Computed values

With PBEsol, we obtain for Cr₂HfTaC₂N₂ [C2/m] an average volume per atom of 9.9 Å³ per atom.
Calculations on Au12InSn2 [I4/m] with PBEsol yield a ΔEf of -0.08 eV per atom.
With optB88-vdW, we obtain for Hf₅MoRu₄ [P4/mmm] a ΔEf of -0.66 eV per atom.
Calculations on CdHg2Te3 [Cmc21] with r²SCAN yield an average volume per atom of 35.5 Å³ per atom.
Calculations on LaSH [P-6m2] (at 12 GPa) with DD-r2SCANH yield a theoretical Eg^dir of 3.423 eV.
With HSE06, we obtain for HgMnSeTe [P3m1] (remark: doubtful: it includes the strain energy of another functional's geometry) a ΔEf of -0.54 eV per atom.
Experimentally, unstrained Bi2O2Se (I4/mmm) has a hole mass of 2.41 m_e (single crystal, longitudinal, ARPES). With r²SCAN, we obtain for Bi₂O₂Se [I4/mmm] (+0.75% uniaxial strain parallel to [100]) a hole conductivity effective mass (directional harmonic mean) of 0.511 m_0, an E_strained − E_unstrained of 0.432 meV per atom and a uniaxial stress (+ tensile, − compressive) of 0.976 GPa.
Calculations on Co2Al3 [I4/mmm] with PBEsol+SOC yield a net magnetic moment μ of 0.21 μ_B/atom.
Calculations on BaCrF6 [R-3m] (spins ferromagnetic) with r²SCAN yield an average DOS within approximately ±0.4 eV of the Fermi level of 0.426 states/eV per atom, a spin polarisation in the vicinity of the Fermi level of 100 % and a max. atomic spin moment ms of 2.017 μB.
With MACE-MPA-0 (machine-learned potential), we obtain for Hf₂CrIr₂CuGa₂ [P4̄m2] a wavenumber of the lowest-lying optical phonon at the Brillouin zone centre (negative if imaginary) of 38.10 cm-1.
With PBEsol, we obtain for BaAuBiS₃ [P2₁/m] a ΔEf of -0.88 eV per atom.
With BEEF-vdW, we obtain for OsCl₄ [Cmmm] (+1% biaxial strain parallel to (001)) an average volume per atom of 27.1 Å³ per atom.
When unstrained Mo2GaC (MAX phase, P63/mmc) is measured, the band gap is 0 eV (a metal, no gap). With LDA+SOC, we obtain for MAX-phase Mo₂GaC (uniaxial strain ∥ [0001]: -2.4%, transverse dimensions constant) a theoretical VBM–CBM gap of 0.00 eV.
Calculations on Hg₂Zn₂S₃Te [Cm] with r²SCAN yield a theoretical Eg^dir of 0.429 eV.
With PBEsol, we obtain for SrPbF₆ [R3̄] a shear modulus (VRH average) of 18.86 GPa, a polycrystalline Young's modulus (Hill) of 49.83 GPa, a stiffness matrix element C11 of 75.32 GPa, a stiffness matrix element C12 of 33.92 GPa and a stiffness matrix element C13 of 21.07 GPa.
With r²SCAN, we obtain for IrC₆N₆H₃ [P3̄1m] an average electron effective mass of 1.16 m_0.
With HSE06+D3(BJ), we obtain for C₆H₂Cl₂N₂O [P2₁2₁2₁] an average electron effective mass of 3.96 m_0.
Calculations on a sheet of TaS2 (-2.4% uniaxial strain in its plane, at right angles to a shortest lattice vector) with r²SCAN yield a workfunction of 6.03 eV.
Measurements on MoSe2 (phase not stated) find a hole mass of 0.67 m_e (monolayer, spin-resolved, lighter of two spin-split valence bands). With mTASK, we obtain for MoSe₂ [P6̄m2] (under 1 GPa) (remark: doubtful) a hole conductivity effective mass (directional harmonic mean) of 1.187 m_0.
Calculations on C₄H₇I₂NTe₂ [Cc] (+3.6% uniaxial strain parallel to [001]) with HSE06 (remark: doubtful) yield a hole conductivity effective mass (directional harmonic mean) of 3.540 m_0.
Calculations on Mo₄N₃ [I4/mmm] with N12 yield an average DOS within approximately ±0.2 eV of the Fermi level of 0.909 states/eV per atom.
Calculations on Lu2AlSi2 [Immm] with r²SCAN yield an average DOS within approximately ±0.2 eV of the Fermi level of 0.418 states/eV per atom.
With HSE06+D3, we obtain for C6H4BBrO2 [C2/c] (-1.5% biaxial strain in the (001) plane) a theoretical VBM–CBM gap of 4.77 eV.
Calculations on Cu₂In₂Se₂TeS [P1] with r²SCAN yield a ΔEf of -0.52 eV per atom.